Computed values

According to TASK, ordered GaP0.5As0.5 in #26 has a calculated smallest direct gap of 1.882 eV. In experiments on GaP0.5As0.5 (alloy, F-43m), the smallest direct gap is 2.04 eV (polycrystal, 1e+17 carriers per cm³, 300 K, electroreflectance). At the HSE06 level, TaGaF6 in #225 shows a calculated smallest direct gap of 5.707 eV and a direction-averaged hole mass m_h (harmonic mean) of 1.086 m₀. According to HSE06, ZrSnO4 in Pc has a calculated smallest direct gap of 4.982 eV. According to PBEsol0, Rb3BAs2 in #15 (pressure: 1.5 GPa) has a calculated smallest direct gap of 3.058 eV. At the SCAN0 level, ordered AlP0.75As0.25 in #38 shows a calculated smallest direct gap of 3.021 eV. At the GW (G₀W₀@r²SCAN) level, Cu2SiTe3 in Cmc21 shows a calculated smallest direct gap of 1.189 eV. At the HSE06+D3(BJ) level, Bi2S2Se in R-3m (+0.8% uniaxial strain along [1-100]) shows a calculated smallest direct gap of 1.186 eV, an E(ε) − E(0) of 0.363 meV/atom and a uniaxial stress σ (positive in tension) of 0.571 GPa. At the HSE06 level, cassiterite (tin dioxide) (uniaxially strained by +1.6% along [110]) shows a calculated smallest direct gap of 2.833 eV, an E(ε) − E(0) of 3.372 meV/atom and a uniaxial stress σ (positive in tension) of 5.541 GPa. When unstrained SnO2 (rutile, P42/mnm) is measured, the band gap is 3.8 eV (powder, UV-vis-NIR diffuse reflectance). At the HISS level, Mg2Pb2SSe3 in #156 shows a calculated smallest direct gap of 2.371 eV and a direction-averaged hole mass m_h (harmonic mean) of 0.989 m₀. According to rVV10, PbSe (lead selenide) in #139 (pressure: 2 GPa) has a calculated smallest direct gap of 0.794 eV. Experiment gives PbSe (rocksalt, Fm-3m) at ambient pressure a smallest direct gap of 0.29 eV (300 K). According to r²SCAN+D3(BJ), Ba4SbTe2Cl in #139 has a calculated smallest direct gap of 0.863 eV. At the r²SCAN level, In2AlP2As in P3m1 (+0.5% biaxial strain in the (0001) plane) shows a calculated smallest direct gap of 1.438 eV. According to r²SCAN50, Ag2ZnPbS4 in #82 (-0.5% (001) biaxial strain) has a calculated smallest direct gap of 3.054 eV. According to PBE0, α-magnesium antimonide (uniaxially strained by +1.5% along [0001]) has a calculated smallest direct gap of 2.391 eV. At the r²SCAN+rVV10 level, SnIn4S7 in #164 (lattice fixed to that of SnIn4Se7) shows a calculated smallest direct gap of 1.071 eV. According to AM05, BaB2PbO6 in R-3 has a calculated smallest direct gap of 2.612 eV. At the evGW0@r²SCAN level, Ti2Pt2PbSi in #160 shows a calculated smallest direct gap of 1.624 eV. According to PBEsol, YTaO4 (yttrium tantalate) in #125 has a calculated smallest direct gap of 4.266 eV. In experiments on YTaO4 (C2/c), the optical gap is 5.0 eV (single crystal, absorption edge from Tauc plots of polarized transmittance). According to PBEsol+D3(BJ), Ga2TeS in R3m (at 4 GPa) has a calculated smallest direct gap of 0.331 eV. At the HSE12s level, InSbSeTe2 in #12 shows a calculated smallest direct gap of 0.287 eV. According to PBEsol+D3(BJ), AlBP2 in #156 (uniaxial [11-20] strain of +2%, laterally clamped) (remark: doubtful: the gap is so narrow that the bands may be crossed or inverted) has a calculated smallest direct gap of 1.089 eV. At the HSE06 level, Ga2AlSbTe3 in Cm (on the lattice of Ga2AlAsTe3) shows a calculated smallest direct gap of 0.939 eV. At the LDA (VWN) level, AlAsSiS in #156 shows a calculated smallest direct gap of 1.706 eV. According to B3PW91, baddeleyite-type TiO2 in P21/c (+3% biaxial strain in the (001) plane) has a calculated smallest direct gap of 4.155 eV. Experimentally, unstrained TiO2 (anatase, I41/amd) has a smallest direct gap of 3.98 eV (experiment quoted from earlier work).